LuSiGeNbO8 in I-4m2; SevenNet-l3i5 (machine-learned potential); formation energy: -2.60 eV atom⁻¹
LaCo2Ni2Zn in Ama2; SCAN (remark: doubtful: it includes the strain energy of another functional's geometry); LaNi4Zn–LaCo4Zn mixing energy (P-6m2 endmembers as reference): 13.11 meV per atom
TaNbN in P3m1; PBEsol; Debye temperature from elastic constants: 459.8 K
CoAuSe4 in P21/c, (010) surface, 12.0 Å thick film; RPBE; total magnetic moment per atom: 0.12 μB/atom
Ba2Mg4Pb3Sb in P-4m2; PBEsol; formation energy: -0.47 eV atom⁻¹
Ge2TiSiN4O2 in P1; PBEsol; volume per atom: 14.0 Å3/atom
GaAl5P3As3 in P3m1, Zn substituting for Al (site 3 of 5), 1 in 20; r²SCAN (remark: doubtful: the moment doesn't fit the electron count, so bands are partly filled on this k-mesh); net spin magnetic moment per cell: 0.556 Bohr magnetons; largest single-site spin moment (m_max): 0.064 Bohr magnetons
ordered SnS0.5Te0.5 in Cm, (010) surface, 4.3 Å thick film; PBEsol; average nearest-neighbor distance ⟨dNN⟩: 2.699 Å; distance between the top and bottom atomic planes of the slab: 2.080 Å; shortest interatomic distance: 2.610 Å
CdI2-type magnesium iodide; GLLB-SC; reciprocal of the direction-averaged inverse hole effective mass: 0.783 m_e
Ag2AlGaTe4 in I-4; PBE; longitudinal wave velocity of the polycrystalline aggregate: 3.433 km s⁻¹; speed of sound (shear waves, polycrystal): 1.756 km s⁻¹; Debye temperature from elastic constants: 185.4 K
Zn3SeTe2 in Cm; PET-OMat-S+D3(BJ) (machine-learned potential); compression modulus: 52 GPa
rock-salt scandium antimonide; PBE+rVV10L (remark: doubtful: it includes the strain energy of another functional's geometry); formation energy: -0.95 eV atom⁻¹; vs experiment: formation enthalpy -224 kJ/mol (298 K, direct synthesis calorimetry)